DFT results

* In4SiCS2 in I-42m: DFT (PBEsol) E_form 0.03 eV/atom
* NiPtMo6 in P4/mmm, vanadium incorporated on the Mo sublattice (next to 8 Mo and 4 Ni), 1 in 24: MACE-MPA-0 (machine-learned potential) substitutional energy -0.25 eV
* Nb5Te in Cmmm: SCAN D(E) averaged from about 0.4 eV below to about 0.4 eV above E_F 0.715 states/eV per atom
* (11-20) IrCuS2 surface in R-3m, 3.6 Å film: optB86b-vdW calculated energy band gap 0.00 eV
* (110) Ag4Pd5Mg surface in P4/mmm, 4.5 Å film: vdW-DF-C09 (remark: doubtful) electron work function 4.76 eV
* (100) Zn2AuLaGe surface in I4mm, 6.3 Å film: r2SCAN meta-GGA mean NN distance 2.678 Å, distance between the top and bottom atomic planes of the slab 4.517 Å, closest atom–atom distance 2.470 Å
* Al2NiIr2Ru3, slab model of the (110) surface, about 8 Å thick (on the ordered crystal's own axes), with Ga for the outermost Al: HSE06 hybrid DFT D(E) averaged from about 0.2 eV below to about 0.2 eV above E_F 0.736 states/eV per atom
* Al4In2Te5Se in Cm: HSE06+D3 volume per atom 32.3 A^3/atom
* (010) GaAuCa2 surface in Amm2, 8.2 Å film: r2SCAN+D3(BJ)-ATM+SOC (remark: doubtful: it includes the strain energy of another functional's geometry) specific surface energy 0.89 J m⁻²
* (100) V3Ti surface in P4/nmm, 7.5 Å film: HSE06 hybrid DFT D(E) averaged from about 0.2 eV below to about 0.2 eV above E_F 0.655 states/eV per atom
* Sn2LaSb in P4/mmm, Cd_Sb defect, 1 in 8: PET-OMAD-S (machine-learned potential) substitutional energy 0.18 eV
* Tl2Pd3SeS in R3m: HSE06 hybrid DFT D(E) averaged from about 0.4 eV below to about 0.4 eV above E_F 0.402 states/eV per atom, polycrystalline shear modulus in the Voigt-Reuss-Hill approximation 10.46 GPa, E_Hill 29.53 GPa, highest phonon frequency at q = 0 for the cell used in the calculation 334.9 cm-1, mixing energy relative to Pd3Tl2Se2 and Pd3Tl2S2 in the R-3m structure 1.908 meV/atom, Poisson's ratio from the Hill-averaged bulk and shear moduli 0.411
* Cd4SSe3 in Pmm2, Cl substituting for S, 1 in 4: DFT (PBEsol) calculated widest DOS gap near the Fermi level E_F 0.503 eV, calculated energy gap between occupied and unoccupied states 0.000 eV
* (100) Sc2Si3 surface in Fdd2, 6.7 Å film: r2SCAN meta-GGA electron work function 3.60 eV
* CdZn11Mg4Se16 in I-4m2: r2SCAN0 calculated widest DOS gap near the Fermi level E_F 3.534 eV, calculated energy gap between occupied and unoccupied states 3.534 eV
* (100) PdMgSr surface in Pnma, 15.0 Å film: optB88-vdW electron work function 3.82 eV
* Al4In3P4Sb3 in R3m, v_Sb^0 defect (site 2 of 3), 42-atom cell: DFT (PBEsol) mean outward displacement of first-shell atoms from the defect site -0.642 Å, maximum host-atom displacement 1.711 Å
* (10-10) PdYMg surface in P-62m, 12.8 Å film: r2SCAN+D3(BJ)-ATM calculated energy band gap 0.00 eV
* molybdenum diarsenide (MoAs2) in C2/m, Se_Mo defect, 1 in 12: MACE-MPA-0 (machine-learned potential) substitutional energy 2.90 eV
* Ge2Sb4SeTe7 in Cm, Sn_Sb defect (site 1 of 4), 1 in 12: r2SCAN+rVV10 length of lattice vector a 7.278 Å, b lattice parameter 4.217 Å, cell parameter along the c axis 27.74 Å, average bond length at the dopant site (6 nearest neighbors) 3.109 Å, change in cell volume per atom -0.606 %
* Ir7Fe in I4/mmm, Pt_Fe defect, 1 in 4: DFT (PBEsol) substitutional energy 0.66 eV
* GaLa3B in C2/m: r2SCAN meta-GGA crystallographic density D_x 6.201 g/cm^3, mean NN distance 2.718 Å, length of lattice vector a 15.79 Å, angle β between the conventional lattice vectors a and c 90.67 °, mean bond length at the B site for 6-fold coordination 2.806 Å
* LaRh2NiGa4 in R-3m, neutral Ga vacancy (13-fold site), 32-atom cell: r2SCAN meta-GGA mean outward displacement of first-shell atoms from the defect site -0.033 Å, maximum host-atom displacement 0.106 Å
* indium bismuthide (InBi) in P4/nmm: DFT (PBEsol) length of lattice vector a 4.896 Å, cell parameter along the c axis 4.885 Å; vs lab value: a = 4.991, c = 4.776 Å (single crystal, single-crystal X-ray diffraction)
* Cs2SrMnBr6 in P-3m1, neutral Mn interstitial, 30-atom cell, from the pure elements: PET-OMat-S (machine-learned potential) E_f 2.30 eV
* TlAuTi in F-43m: HSE06 hybrid DFT polycrystalline shear modulus in the Voigt-Reuss-Hill approximation 37.22 GPa, E_Hill 100.8 GPa, elastic stiffness coefficient c11 148.0 GPa, elastic stiffness coefficient c12 97.99 GPa, elastic stiffness coefficient c44 48.56 GPa, Poisson's ratio from the Hill-averaged bulk and shear moduli 0.354
* iridium diphosphide (IrP2) in P21/c, (010) surface plane, 11.6 Å film: HSE06 hybrid DFT calculated energy band gap 0.48 eV; vs lab value: bulk IrP2 (arsenopyrite, P21/c): optical gap = 1.1 eV (single crystal, 295 K, contains 0.24 wt% Sn and 0.006 wt% Cu, optical absorption)
* (110) Zn5Pd4Zr surface in P4/mmm, 4.3 Å film: MACE-MPA-0 (machine-learned potential) specific surface energy 1.17 J m⁻²
* cubic perovskite rubidium nickel fluoride, Li_Ni defect, 1 in 6: r2SCAN meta-GGA (remark: doubtful: the moment doesn't fit the electron count, so bands are partly filled on this k-mesh) net spin magnetic moment per cell 2.835 μ_B, maximum local spin moment 2.045 μ_B
* In2Pt3 in P63/mmc, Ge_In defect (site 1 of 3), 1 in 16: r2SCAN meta-GGA substitutional energy 0.60 eV
* (010) Zn3Be2SSe4 surface in Cm, 7.6 Å film: HISS CBM depth below vacuum 2.78 eV
* (101) Al3Rh2Fe surface in P4/mmm, 8.3 Å film: v2-sregTM calculated energy band gap 0.00 eV